Calculated properties

Formula  Space group  System  Theory  Remark  Result  experiment
Ti$_2$SnAsTe$_2$  P-4m2, No. 115  -  DFT (LDA)  -  density of states within about 0.2 eV of the Fermi level 0.499 states/eV per atom  -
Al$_3$P$_2$As  P3m1, No. 156  uniaxially strained by -0.75% along [1-100]  WC  -  volume 21.2 Å³ per atom  -
Ge2P2Te5  P-3m1  -  DFT (LDA)  -  shear modulus (Hill average) 33.63 GPa; Young's modulus (Hill average) 81.68 GPa; elastic constant C11 116.8 GPa; elastic constant C12 23.60 GPa; elastic constant C13 31.40 GPa; elastic constant C33 51.12 GPa  -
V$_3$Rh$_5$  Amm2, No. 38  -  HSE12  -  calculated band gap 0.00 eV  -
Al7NAs6  R3  -  DFT-PBEsol  -  hole mass (harmonic mean over directions) 0.582 m_e; shear modulus (Hill average) 43.68 GPa; Young's modulus (Hill average) 111.4 GPa; elastic constant C11 149.3 GPa; elastic constant C12 52.18 GPa  -
Be2PN3  Cmc21  -  DFT-r2SCAN  -  lattice constant a 8.432 Å; lattice constant b 4.873 Å; lattice constant c 4.561 Å; density 3.225 g/cm³; mean distance to the nearest neighbour 1.658 Å  a = 8.461, b = 4.878, c = 4.569 Å (powder X-ray diffraction, on the paper's own axes)
Sc2CF2  R-3m  -  HSE06+D3  -  calculated smallest direct gap 2.407 eV  -
La$_3$CoSn  Pm-3m, No. 221  biaxially strained by -0.8% in the (111) plane  DFT-PBEsol  -  lowest optical phonon at the zone centre (negative if imaginary) 60.55 cm⁻¹  -
Ba2IrNiO6  Fm-3m  +3% biaxial strain in the (001) plane  DFT (LDA)  -  net magnetic moment 0.00 μB per atom  -
1T-NbTe$_2$  P-3m1, No. 164  uniaxially strained by +2.25% along [11-20]  optB86b-vdW  -  density of states within about 0.2 eV of the Fermi level 0.694 states/eV per atom; mean Fermi velocity 4.212 10⁵ m/s; energy relative to the unstrained cell 3.602 meV/atom; uniaxial stress, positive in tension 1.992 GPa  -
MgLuAlO$_4$  Imma, No. 74  uniaxially strained by +2% along [010]  DFT-r2SCAN  -  volume 11.6 Å³ per atom  -
Ge$_3$O$_4$  P2$_1$/c, No. 14  uniaxially strained by +1.5% along [001]  optB88-vdW  without LO-TO splitting  highest zone-center phonon frequency 722 cm⁻¹  -